Calculated properties

zinc-blende GaP in F-43m / GGA-PBEsol / lattice constant a: 5.442 Å; vs lab value: a = 5.45 Å (zinc blende)
InGa2Al2As5 in No. 8 / GGA-PBEsol / lattice constant a: 7.045 Å / lattice constant b: 4.069 Å / lattice constant c: 16.79 Å
InGa3Se3S in P3m1 / r2SCAN+D3(BJ) / lattice constant a: 3.770 Å / lattice constant c: 16.18 Å
KFe2As2 in I4/mmm / GGA-PBEsol / lattice constant a: 3.691 Å / lattice constant c: 13.86 Å; vs lab value: a = 3.842, c = 13.861 Å (ThCr2Si2 type, X-ray diffraction)
ordered Sn0.5Ge0.5 in No. 166 / GGA-PBE / lattice constant a: 4.386 Å / lattice constant c: 21.77 Å / density: 5.256 g/cm³ / mean distance to the nearest neighbour: 2.658 Å / shortest distance between two atoms other than H: 2.632 Å
HfZrTiN3 in No. 156, zirconium-site bismuth (Bi(Zr)), substitution level 1/4 / GGA-PBE / lattice constant a: 3.204 Å / lattice constant c: 7.803 Å / mean distance from the doped site to its 6 nearest neighbours: 2.415 Å / change in volume per atom: 3.452 %
ordered Hf0.5Zr0.5O2 in No. 50 / GGA-PBEsol / lattice constant a: 5.050 Å / lattice constant b: 5.154 Å / lattice constant c: 5.047 Å / density: 8.438 g/cm³ / mean distance to the nearest neighbour: 2.055 Å / mean distance from Zr to its 4 nearest neighbours: 2.086 Å
Cu2ZnSnS4 in No. 82, zinc-site indium (In(Zn)), substitution level 1/4 / GGA-PBEsol / lattice constant a: 5.430 Å / lattice constant c: 10.86 Å / mean distance from the doped site to its 4 nearest neighbours: 2.481 Å / change in volume per atom: 2.587 %
TiMoSi2 in No. 25, silicon-site zinc (Zn(Si)) (next to 2 Mo, 6 Si and 4 Ti), substitution level 1/16 / DFT-LDA / lattice constant a: 3.106 Å / lattice constant b: 3.970 Å / lattice constant c: 4.557 Å / mean distance from the doped site to its 12 nearest neighbours: 2.742 Å / change in volume per atom: -0.039 %
PdAuSn8 in No. 21 / GGA-PBE / lattice constant a: 6.594 Å / lattice constant b: 11.73 Å / lattice constant c: 6.633 Å / density: 8.110 g/cm³ / mean distance to the nearest neighbour: 2.844 Å / shortest distance between two atoms: 2.831 Å
AgP2SbSe6 in No. 5 / r2SCAN+D3(BJ) / lattice constant a: 6.564 Å / lattice constant b: 11.50 Å / lattice constant c: 7.111 Å / density: 4.962 g/cm³ / mean distance to the nearest neighbour: 2.318 Å / β of the conventional cell: 107.4 °
Ti2NbTa2C5 in No. 12 / GGA-PBE / lattice constant a: 10.38 Å / lattice constant b: 3.134 Å / lattice constant c: 7.663 Å / β of the conventional cell: 119.6 °
ordered ZnS0.875Se0.125 in No. 156 / GGA-PBE / lattice constant a: 3.877 Å / lattice constant c: 25.36 Å
LaMg4 in Fmmm / GGA-PBEsol / lattice constant a: 6.267 Å / lattice constant b: 6.297 Å / lattice constant c: 13.65 Å / density: 2.911 g/cm³ / mean distance to the nearest neighbour: 3.019 Å / mean distance from Mg to its 5 nearest neighbours: 2.984 Å
La3YO6 in P3m1 / GGA-PBEsol / lattice constant a: 3.848 Å / lattice constant c: 11.95 Å
ScTaO4 in No. 65, oxygen-site phosphorus (P(O)) (next to 1 Sc and 2 Ta), -3% biaxial strain in the (100) plane ({110} in the parent tetragonal cell), 1/16 doping / GGA-PBEsol / lattice constant a: 6.647 Å / lattice constant b: 6.659 Å / lattice constant c: 3.019 Å / mean distance from the doped site to its 3 nearest neighbours: 2.184 Å / change in volume per atom: -1.149 %
TiSn2Se6 in No. 148 / PBE+D3(BJ) / lattice constant a: 6.576 Å / lattice constant c: 17.22 Å / density: 5.864 g/cm³ / mean distance to the nearest neighbour: 2.617 Å / mean spacing of the layers: 5.740 Å
rutile VO2 in P42/mnm / GGA-PBEsol / lattice constant a: 4.529 Å / lattice constant c: 2.803 Å / density: 4.791 g/cm³ / mean distance to the nearest neighbour: 1.903 Å / shortest distance between two atoms: 1.903 Å; vs lab value: a = 4.54 Å (rutile, X-ray diffraction), density = 4.67 g/cm³ (rutile)
HgCd2S2Se in No. 156, cadmium-site gallium (Ga(Cd)) (next to 1 S and 3 Se), substitution level 1/8 / GGA-PBEsol / lattice constant a: 4.186 Å / lattice constant c: 10.24 Å / mean distance from the doped site to its 4 nearest neighbours: 2.422 Å / change in volume per atom: -0.430 %
B2 LuIr in No. 221 / r2SCAN meta-GGA / lattice constant a: 3.342 Å; vs lab value: a = 3.33 Å (CsCl type)
InGaNAs in No. 156, arsenic-site sulfur (S(As)), 11.1% S substitution / GGA-PBE / lattice constant a: 3.722 Å / lattice constant c: 6.572 Å / mean distance from the doped site to its 4 nearest neighbours: 2.536 Å / change in volume per atom: -0.188 %
AgBiO2 in No. 12 / GGA-PBEsol / lattice constant a: 12.41 Å / lattice constant b: 3.548 Å / lattice constant c: 6.592 Å / density: 8.067 g/cm³ / mean distance to the nearest neighbour: 2.070 Å / β of the conventional cell: 98.32 °
VSe2 in No. 164 / r2SCAN+D3(BJ) / lattice constant a: 3.326 Å / lattice constant c: 6.172 Å / density: 5.865 g/cm³ / mean distance to the nearest neighbour: 2.468 Å / mean spacing of the layers: 6.172 Å; vs lab value: a = 3.355, c = 6.108 Å (1T trigonal, powder x-ray diffraction)
NbMoS2Se2 in No. 187, molybdenum-site antimony (Sb(Mo)), substitution level 1/4 / PBE+D3(BJ) / lattice constant a: 3.366 Å / lattice constant c: 12.09 Å / mean distance from the doped site to its 6 nearest neighbours: 2.691 Å / change in volume per atom: 3.769 %